Co1 In1 Mn2 [F4̄3m] (under biaxial strain of -1% in the (111) plane) was studied in r2SCAN meta-GGA (remark: not the ground state), where its mean atomic volume equals 14.5 A^3/atom.
Within HISS, GaAl3N3P [Cm] (+1.5% biaxial strain in the (010) plane) is found to have a mean atomic volume of 12.9 A^3/atom.
Within vdW-DF3-opt2, F1 Li1 O3 Se1 [C2/m] is found to have a mean atomic volume of 13.6 A^3/atom.
B1 Ga1 In2 P3 Sb1 [Pmm2] was studied in HSE06 hybrid DFT, where its mean atomic volume equals 22.2 A^3/atom.
Al1 Rh2 Ti1 [P4/mmm] was studied in HSEsol, where its mean atomic volume equals 13.7 A^3/atom.
PbSc2RuO6 [R3] (+2% biaxial strain in the (0001) plane) was studied in r2SCAN+rVV10, where its mean atomic volume equals 12.8 A^3/atom.
Within r2SCAN meta-GGA, calcium ferrite-type SrIn₂O₄ is found to have a mean atomic volume of 13.3 A^3/atom. Measurements on it find a volume of 13.10 Å³/atom (diffraction).
Ge2 Ni6 Si1 [P6̄] was studied in HSE06 hybrid DFT (remark: doubtful: it relaxed to a cell whose proportions differ from the given one's by over 8%), where its mean atomic volume equals 11.5 A^3/atom.
TaIrPtAl [R3m] was studied in DFT (PBEsol), where its mean atomic volume equals 15.4 A^3/atom.
Within DFT (PBEsol), In1 Ni3 Sn2 [Cmmm] is found to have a mean atomic volume of 16.8 A^3/atom.
Al1 As1 Ga2 P2 [I4̄m2] was studied in r2SCAN meta-GGA, where its mean atomic volume equals 21.1 A^3/atom.
Cd2 Hg2 S2 Se1 Te1 [Pm] was studied in Hartree-Fock, where its mean atomic volume equals 31.0 A^3/atom.
ordered Zr₀.₇₅Ti₀.₂₅Si [Pm] was studied in r2SCAN-L, where its mean atomic volume equals 17.0 A^3/atom.
Pb1 Se2 [Pnnm] was studied in r2SCAN meta-GGA, where its mean atomic volume equals 32.0 A^3/atom.
Within DFT (PBEsol), As3 O6 Tl1 Zn1 [R3] is found to have a mean atomic volume of 17.4 A^3/atom.
Ca2AuGa3 [Cm] (-2.4% uniaxial strain along [001]) was studied in SG4, where its mean atomic volume equals 20.4 A^3/atom.
L-Mg₂NF was studied in PET-OMat-S+D3(BJ) (machine-learned potential), where its mean atomic volume equals 10.9 A^3/atom. In the lab, it shows a volume of 11.00 Å³/atom (diffraction).
Ga1 Ge1 Ta2 [R3m] was studied in TM, where its mean atomic volume equals 16.6 A^3/atom.
ZrGe4SiN8 [R3m] was studied in SCAN+rVV10, where its mean atomic volume equals 10.3 A^3/atom.
ordered In₂Se₁.₅S₁.₅ [Cm] was studied in HSE06+D3(BJ), where its mean atomic volume equals 23.3 A^3/atom.
Within DFT (PBEsol), Hf2 Ir6 Pt3 Zr1 [C2/m] (under biaxial strain of -1.5% in the (001) plane) is found to have a mean atomic volume of 15.0 A^3/atom.
Within HSE06 hybrid DFT, Al4 Co1 Ru2 [R3̄m] (uniaxial strain ∥ [112̄0]: +2%) is found to have a mean atomic volume of 14.1 A^3/atom.
Within r2SCAN meta-GGA, inverse spinel Mg₂TiO₄ [Imma] is found to have a mean atomic volume of 10.7 A^3/atom.
Within DFT (PBEsol), Be1 Se2 Zn1 [P4̄m2] is found to have a mean atomic volume of 19.5 A^3/atom.